Simulation summary

We ran DFT-HSE06 on RbLiMnO2 in C2/m and found that its calculated E_gap is 3.27 eV.
We ran r2SCAN+D3 on NaCl-type CuI and found that its crystallographic density D_x is 6.97 g/cm^3 and its energy above the lowest-energy combination of other phases is 208 meV atom⁻¹. In experiments on CuI (marshite, F-43m), the density is 5.63 g/cm³.
When Tl2ThCl6 in C2/c is calculated with HSE06 with spin-orbit coupling, the energy gap E_g from the HSE06 hybrid functional with spin–orbit interaction is 4.66 eV, the HSE06 spin-splitting energy ΔE at the VBM is 0.000 meV, the HSE06 valence-band-edge Rashba constant is 0.00 eV Å, the HSE06 spin splitting at the conduction band minimum is 0.000 meV, the Rashba parameter at the conduction band minimum (HSE06) is 0.00 eV Å and the valley splitting energy at the top of the valence band with the HSE06 hybrid functional is 0.000 meV.
When OsO2 in I4/m (compare: structure) is calculated with DFT-PBEsol, the volume V from the PBE functional revised for solids (PBEsol) is 11.33 Å3/atom and the E_f (PBEsol) is -0.890 eV atom⁻¹. As measured, OsO2 (P42/mnm) has a volume of 10.75 Å³/atom (diffraction) and a formation enthalpy of -70.4 kcal/mol (298 K).
We ran PBEsol+DMFT at 600 K on CoVO3 in P-1 (double counting: following, kelvin: 600) and found that its spectral weight on magnetic ions normalised to the total at the poorer edge of the DMFT energy gap, assigned 0 if there is no gap or a broad band sets it is 0.0 %.
When Na2PdCl5 in P-1 (nonmagnetic calculation) is calculated with DFT-r2SCAN, the calculated lowest direct bandgap is 0.76 eV.
We ran DFT-r2SCAN on NaFe3O5 in C2/m and found that its calculated lowest direct bandgap is 0.72 eV.
When CeCo2Ge2 in I4/mmm is calculated with DFT-PBE, the cell volume per atom is 16.6 Å3/atom.
When monoclinic NaSbS2 is calculated with DFT-r2SCAN, the formation energy per atom is -0.81 eV atom⁻¹.
We ran DFT-r2SCAN on Cs4Pb3P4S15 in P1 and found that its cell volume per atom is 30.0 Å3/atom.
We ran DFT-r2SCAN on BaP2N4 in P-62m and found that its cell volume per atom is 13.2 Å3/atom.
We ran r2SCAN+rVV10 on Rb2RhCl6 in Fm-3m and found that its maximum local magnetic moment is 0.55 μ_B, its magnetisation μ_0M is 0.05 T, its unsigned degree of spin polarisation at E_F is 100 % and its energy of the lowest non-ferromagnetic order relative to the ferromagnetic state is 7 meV per magnetic atom.
When NaPdI3 in P2/m is calculated with r2SCAN+rVV10, the crystallographic density D_x is 4.40 g/cm^3 and the cohesive energy is 2.63 eV atom⁻¹.
When Ti2V4H13 in Amm2 is calculated with DFT-r2SCAN, the formation energy per atom is -0.31 eV atom⁻¹.
We ran DFT-r2SCAN on Hg2SnS4 in I-4 and found that its O2 mass uptake (step 1) is 4.9 %.
We ran RPBE on NaBaFe2O6 in P4/mmm (compare: mixture) and found that its V_RPBE is 11.84 Å3/atom, its RPBE formation energy is -1.359 eV atom⁻¹ and its largest atomic magnetic moment calculated with the RPBE functional is 2.69 μ_B.
We ran DFT-HSE06 on RbSbF6 in R-3 and found that its calculated lowest direct bandgap is 7.74 eV and its crystallographic density D_x is 3.76 g/cm^3.
When DyPtCuGe2 in I-4m2 is calculated with DFT-PBE, the formation energy per atom is -0.67 eV atom⁻¹.
We ran DFT-r2SCAN on Sr3PbN in Pm-3m and found that its crystallographic density D_x is 5.54 g/cm^3, its cohesive energy is 3.36 eV atom⁻¹ and its DOS at E_F is 0.84 per eV per atom.
When ordered Zr0.5Ti0.5Si in Pmc21 is calculated with DFT-r2SCAN, the magnetization M is 0.00 Bohr magnetons per atom.
We ran r2SCAN+rVV10 on RuV2Cl6 in R-3 and found that its crystallographic density D_x is 3.72 g/cm^3, its energy above the lowest-energy combination of other phases is 124 meV atom⁻¹ and its cohesive energy is 4.09 eV atom⁻¹.
We ran DFT-PBE on LiLaGdTe3 in Cmcm and found that its formation energy per atom is -1.38 eV atom⁻¹.
When NaMnB2O5 in C2/c (element: Na) is calculated with r2SCAN+U, the binding energy averaged over all Na atoms in the crystal is 3.90 eV atom⁻¹, the average open-circuit voltage (OCV) for full sodium removal is 3.90 V, the volume expansion on Na insertion, relative to the empty host is 15.6 %, the energy above competing phases after complete Na removal is 83 meV atom⁻¹ and the average voltage for full Na extraction is 3.90 V.
When RbKLuYO4 in Pmma is calculated with DFT-HSE06, the calculated E_gap is 5.35 eV.
When GdPd2Al in Pnma is calculated with DFT-r2SCAN, the cell volume per atom is 18.6 Å3/atom.
We ran DFT-r2SCAN on CsOsO4 in I41/a and found that its cell volume per atom is 21.6 Å3/atom.
When U3Au4Ga4 in C2/m is calculated with DFT-r2SCAN, the maximum local magnetic moment is 2.75 μ_B, the magnetisation μ_0M is 0.00 T, the unsigned degree of spin polarisation at E_F is 0.0 % and the energy of the lowest non-ferromagnetic order relative to the ferromagnetic state is -32 meV per magnetic atom.
We ran r2SCAN+U on Cs2MnCl5 in Pnma and found that its formation energy per atom is -1.82 eV atom⁻¹.
We ran DFT-r2SCAN on MoIr in P4/mmm and found that its G-modulus is 194 GPa and its E is 488 GPa.
We ran DFT-PBE on Na5CoO4 in Pmmn and found that its crystallographic density D_x is 2.72 g/cm^3, its energy above the lowest-energy combination of other phases is 27 meV atom⁻¹, its cohesive energy is 3.53 eV atom⁻¹ and its DOS at E_F is 0.85 per eV per atom.
When Hf4CoZn3 in Im-3m is calculated with DFT-r2SCAN, the magnetization M is 0.00 Bohr magnetons per atom.
We ran r2SCAN+U+rVV10 on FeOsCl8 in P2/c and found that its crystallographic density D_x is 3.66 g/cm^3 and its energy above the lowest-energy combination of other phases is 0 meV atom⁻¹.